DFT results

compound, symmetry, case, functional, result, experiment
Ge2SbScSe5, -, "2D sheet, two monolayers stacked with a 180° twist, selenium above deeper-lying selenium", rev-vdW-DF2, lattice parameter a 3.967 Å; avg. NN distance r_NN 2.760 Å; height difference Δz between the highest and lowest atoms 29.25 Å; interlayer separation d (center to center) 16.13 Å, -
NbSiC2, "P6_3mc, #186", -, DFT (PBEsol), lattice parameter a 3.184 Å; c-axis length 11.06 Å; density 4.958 g/cm^3; avg. NN distance r_NN 1.953 Å; average distance d_avg from Nb to the 4 nearest atoms 2.072 Å, -
TaNbC, "P3m1, #156", -, DFT (PBE), lattice parameter a 3.129 Å; c-axis length 4.974 Å; density 11.26 g/cm^3; avg. NN distance r_NN 2.196 Å; average distance d_avg from Ta to the 3 nearest atoms 2.194 Å, -
Ti2Te2P, -, "2D sheet, parallel bilayer, Te-on-Te stacking", r2SCAN+D3(BJ), lattice parameter a 3.620 Å; avg. NN distance r_NN 2.592 Å; height difference Δz between the highest and lowest atoms 16.54 Å; interlayer separation d (center to center) 10.26 Å, -
InGaTe2, -, "sheet, two layers, parallel, Te over a hollow", PBE+D3(BJ), lattice parameter a 4.182 Å; avg. NN distance r_NN 2.691 Å; height difference Δz between the highest and lowest atoms 13.81 Å; interlayer separation d (center to center) 8.488 Å, -
MoSeTe, -, "2D sheet, bilayer, one layer rotated by 180°, Te directly above Se", rev-vdW-DF2, lattice parameter a 3.418 Å; avg. NN distance r_NN 2.606 Å; height difference Δz between the highest and lowest atoms 10.91 Å; interlayer separation d (center to center) 7.425 Å, -
VTeSe, -, "2D sheet, parallel bilayer, Se-on-Te stacking", PBE+D3(BJ), lattice parameter a 3.416 Å; avg. NN distance r_NN 2.553 Å; height difference Δz between the highest and lowest atoms 10.35 Å; interlayer separation d (center to center) 6.997 Å, -
Pt3PdSi4, "Pm, #6", -, DFT (PBEsol), lattice parameter a 5.558 Å; b 3.578 Å; c-axis length 5.955 Å; density 11.27 g/cm^3; avg. NN distance r_NN 2.422 Å; cell angle beta (conventional cell) 90.11 °, -
AlCNi3, Pm-3m, -, DFT (PBEsol), lattice parameter a 3.730 Å; density 6.884 g/cm^3; avg. NN distance r_NN 2.019 Å; average distance d_avg from Al to the 12 nearest atoms 2.637 Å, -
Co2Sb2PS, "Pm, #6", -, DFT (PBEsol), lattice parameter a 4.851 Å; b 3.440 Å; c-axis length 5.835 Å; density 7.238 g/cm^3; avg. NN distance r_NN 2.305 Å; cell angle beta (conventional cell) 90.38 °, -
A15 Nb3Au, -, -, DFT (PBE), lattice parameter a 5.237 Å; density 11.00 g/cm^3; avg. NN distance r_NN 2.696 Å; average distance d_avg from Au to the 12 nearest atoms 2.928 Å, a = 5.208 Å (diffraction)
CdSc2Se4, -, "2D sheet, parallel bilayer, Se-on-Sc stacking", PBE+D3(BJ), lattice parameter a 4.171 Å; avg. NN distance r_NN 2.555 Å; height difference Δz between the highest and lowest atoms 22.62 Å; interlayer separation d (center to center) 12.78 Å, -
CoNiCu, "Imm2, #44", -, DFT (PBEsol), lattice parameter a 2.459 Å; b 3.520 Å; c-axis length 7.412 Å; density 9.378 g/cm^3; avg. NN distance r_NN 2.450 Å; average distance d_avg from Co to the 12 nearest atoms 2.471 Å, -
ordered PdSn0.5Ge0.5, "Pmn2_1, #31", -, r2SCAN meta-GGA, lattice parameter a 3.628 Å; b 6.156 Å; c-axis length 6.374 Å; density 9.430 g/cm^3; avg. NN distance r_NN 2.579 Å; average distance d_avg from Sn to the 8 nearest atoms 2.840 Å, -
KLiTe, "P4/nmm, #129", -, DFT (PBEsol), lattice parameter a 4.775 Å; c-axis length 7.646 Å; density 3.308 g/cm^3; avg. NN distance r_NN 3.060 Å; average distance d_avg from K to the 9 nearest atoms 3.521 Å, "a = 4.839, c = 7.717 Å (diffraction)"
niobium disulphide (NbS2), -, "2D sheet, parallel bilayer, S-on-Nb stacking", PBE+D3(BJ), lattice parameter a 3.304 Å; avg. NN distance r_NN 2.468 Å; height difference Δz between the highest and lowest atoms 9.074 Å; interlayer separation d (center to center) 5.935 Å, -
ZrTi2VSi4, "Pmmm, #47", -, DFT (PBEsol), lattice parameter a 3.582 Å; b 4.299 Å; c-axis length 7.577 Å; density 4.985 g/cm^3; avg. NN distance r_NN 2.570 Å; average distance d_avg from Si to the 12 nearest atoms 2.757 Å, -
SrBaZr2O6, P4/mmm, -, r2SCAN meta-GGA, lattice parameter a 4.178 Å; c-axis length 8.356 Å; density 5.731 g/cm^3; avg. NN distance r_NN 2.253 Å; average distance d_avg from Zr to the 6 nearest atoms 2.089 Å, -
InGaSSe, -, 2D sheet, PBE+D3(BJ), lattice parameter a 3.803 Å; avg. NN distance r_NN 2.514 Å; height difference Δz between the highest and lowest atoms 5.051 Å, -
GdPtBi, F-43m, -, DFT (PBE), lattice parameter a 6.789 Å; density 11.91 g/cm^3; avg. NN distance r_NN 2.940 Å; average distance d_avg from Gd to the 4 nearest atoms 2.940 Å, "a = 6.68 Å (single crystal, X-ray diffraction)"
ordered GaP0.75As0.25, "Amm2, #38", -, DFT (PBE), lattice parameter a 3.935 Å; b 7.870 Å; c-axis length 11.12 Å; density 4.307 g/cm^3; avg. NN distance r_NN 2.395 Å; average distance d_avg from Ga to the 4 nearest atoms 2.409 Å, -
FeNiB2, Amm2, -, DFT-LDA, lattice parameter a 3.002 Å; b 2.807 Å; c-axis length 7.183 Å; density 7.473 g/cm^3; avg. NN distance r_NN 1.940 Å; average distance d_avg from Fe to the 7 nearest atoms 2.092 Å, -
cubic Laves phase HfNi2, -, -, DFT (PBE), lattice parameter a 6.923 Å; density 11.85 g/cm^3; avg. NN distance r_NN 2.588 Å; average distance d_avg from Ni to the 6 nearest atoms 2.447 Å, a = 6.906 Å (diffraction)
PtAgCu2, "P4/mmm, #123", -, DFT (PBEsol), lattice parameter a 4.329 Å; c-axis length 2.883 Å; density 13.22 g/cm^3; avg. NN distance r_NN 2.600 Å; average distance d_avg from Pt to the 14 nearest atoms 2.772 Å, -